According to PBE, Ta4Co7Ge6 (space group Im-3m) has a single-crystal elastic constant C44 of 97.43 GPa, a maximum local spin moment of 0.646 μ_B, an isotropic Poisson ratio (VRH) of 0.310, a longitudinal sound speed in the polycrystalline material of 5.300 km s⁻¹, a speed of sound (shear waves, polycrystal) of 2.781 km s⁻¹ and a θD from the mean sound velocity of 388.1 K.
According to MACE-MPA-0 (machine-learned potential), cadmoindite (cadmium indium sulfide) has an E_f of -0.61 eV atom⁻¹.
According to SevenNet-l3i5 (machine-learned potential), NbVW2 (space group No. 8) has a mean atomic volume of 15.9 A^3/atom.
According to PET-OMat-S (machine-learned potential), Co2PtNiGe8 (space group No. 12) has a mean atomic volume of 16.1 A^3/atom.
At the PBE level, Co2RuSi6 (space group No. 164) (remark: doubtful: it includes the strain energy of another functional's geometry) shows an E_f of -0.34 eV atom⁻¹.
According to vdW-DF-cx, In5N2P3 (space group Imm2) (-2.25% uniaxial strain along [100]) has a calculated energy band gap of 0.00 eV.
At the PBE0@PBE level, Zr2Br5Cl3 (space group P1) (-1.2% biaxial strain in the (010) plane) shows a calculated energy band gap of 4.93 eV.
According to AM05, ZnSiPBi (space group No. 160) has a mean atomic volume of 24.5 A^3/atom.
At the PET-OMat-S (machine-learned potential) level, CdZnSSe (space group No. 156) (-0.5% biaxial strain parallel to (0001)) shows a mean atomic volume of 24.7 A^3/atom.
At the optB88-vdW level, low-temperature lithium arsenate (-1.2% [001] uniaxial strain) shows an electron band mass of 0.62 m₀.
According to PBE, NaLiS2 (space group No. 194) has a mean atomic volume of 19.9 A^3/atom.
At the RPBE level, ScAlN2 (space group No. 141) shows a mean atomic volume of 10.3 A^3/atom.
At the HSE06@PBE level, Li8ZrO6 (space group R-3) (+3.6% shear strain between [11-20] and [1-100]) shows a calculated energy band gap of 6.95 eV.
At the MACE-MPA-0 (machine-learned potential) level, Ta2Nb3N5 (space group No. 71) shows a softest optical mode frequency at q = 0 (negative if unstable) of -130.0 cm⁻¹.
According to r2SCAN+rVV10, h-boron nitride (space group No. 194) (+1.5% [1-100] uniaxial strain) has a mean atomic volume of 9.0 A^3/atom. Experimentally, unstrained BN (P63/mmc) has a volume of 9.04 Å³/atom (diffraction).
According to r2SCAN, Al3GaO6 (space group Cm) has an electron band mass of 0.37 m₀.